* SrPbTi₂O₆ (space group Pmm2), [001], [100] shear strain component = +3%: DFT-LDA (remark: doubtful) electron effective mass 0.70 m0
* anatase TiO2 (space group I41/amd), +1% biaxial strain in the (001) plane: r2SCAN+D3(BJ) (remark: without LO-TO splitting) highest-frequency Γ mode without LO–TO splitting 614 cm^-1; vs measured: unstrained TiO2 (anatase, I41/amd): highest zone-centre phonon = 639 cm⁻¹ (powder, Raman)
* PbI2 (space group P42/mnm): DFT (PBE) theoretical band-gap energy 2.07 eV; vs measured: PbI2 (hexagonal, P-3m1): band gap = 2.3 eV (300 K, direct)
* B2 CoFe, ε_[110] = -3%, uniaxial: r2SCAN meta-GGA (remark: without LO-TO splitting) highest-frequency Γ mode without LO–TO splitting 295 cm^-1